Computed values

- 2H-SnS2 [P-3m1, trigonal], uniaxial [11-20] strain of +1.6%: vdW-DF2 volume 26 Å³/atom
- Cd2Hg3S3Se2 [Imm2, orthorhombic]: r2SCAN+rVV10 volume 27 Å³/atom
- TlSiP [R3m, rhombohedral]: PBEsol volume 24 Å³/atom
- Hf2ZrTiO8 [Cmm2]: HSE06 volume 12 Å³/atom
- In2GaAsPSb [Cm, monoclinic]: PET-MAD-S 1.6 (machine-learned potential) volume 27 Å³/atom
- CdPbTeO6 [P312]: LDA volume 13 Å³/atom
- HfThCl8 [I-4m2, tetragonal], biaxially strained by +1.5% in the (110) plane: r2SCAN volume 26 Å³/atom
- VMoNbS6 [Cm, monoclinic], biaxially strained by -2% in the (001) plane: LDA volume 16 Å³/atom
- Y2WN4 [Fddd, orthorhombic]: r2SCAN+D3(BJ) volume 15 Å³/atom
- BaCdIn3 [I4mm, tetragonal]: WC volume 28 Å³/atom
- LaPtZnAl2 [I4mm, tetragonal]: HSEsol+SOC volume 20 Å³/atom
- PbGe3Si [Imm2, orthorhombic]: SOGGA volume 25 Å³/atom
- YTiN2 [C2/m, monoclinic]: r2SCAN volume 12 Å³/atom
- Pd2LiSn [Fm-3m]: HSE06 volume 16 Å³/atom [experimental value: volume = 15.36 Å³/atom (diffraction)]
- In2SeCl4 [I4/mmm]: LDA volume 27 Å³/atom
- FeCo2Sb [I4/mmm, tetragonal]: SevenNet-l3i5 (machine-learned potential) volume 13 Å³/atom
- Ag8Ga [I4/mmm]: HSE06 volume 18 Å³/atom
- NaCd2GaSe4 [Pmn2_1, orthorhombic]: HSE06 volume 28 Å³/atom
- Li2AlIrO4 [P2/m], -1% biaxial strain in the (100) plane: vdW-DF-cx volume 9 Å³/atom
- Li2Ga2Se3S [C2, monoclinic]: rev-vdW-DF2 volume 23 Å³/atom
- orthorhombic Bi2S3, biaxially strained by +0.75% in the (100) plane: r2SCAN+D3(BJ)-ATM volume 25 Å³/atom [experimental value: unstrained Bi2S3 (Pnma): volume = 25.35 Å³/atom (diffraction)]
- InAlPSb [P-4m2, tetragonal]: LDA volume 26 Å³/atom
- TiS [P6_3/mmc, hexagonal]: MACE-MPA-0 (machine-learned potential) volume 15 Å³/atom [experimental value: volume = 15.18 Å³/atom (diffraction)]
- HfTiRu2 [Fm-3m]: r2SCAN volume 16 Å³/atom
- Ba2SrIn4O9 [R32, rhombohedral]: PBEsol+D3 volume 15 Å³/atom
- BiSO [I4/mmm, tetragonal]: r2SCAN volume 19 Å³/atom
- Zn2TeSe [Cm, monoclinic]: PBEsol volume 30 Å³/atom
- HfZr2Co3Zn3In3 [Imm2, orthorhombic], biaxially strained by +1.5% in the (001) plane: vdW-DF-cx volume 16 Å³/atom
- Li2PbSnCl6 [R3]: r2SCAN volume 25 Å³/atom
- Cd2HgZnSe4 [P3m1]: PBEsol volume 27 Å³/atom
- Ta2V2CN [Imm2, orthorhombic]: PET-OMat-S (machine-learned potential) volume 13 Å³/atom
- ZnS [P3m1, trigonal]: SevenNet-l3i5 (machine-learned potential) volume 20 Å³/atom [experimental value: ZnS (4-layer polytype, P63mc): volume = 19.81 Å³/atom (diffraction)]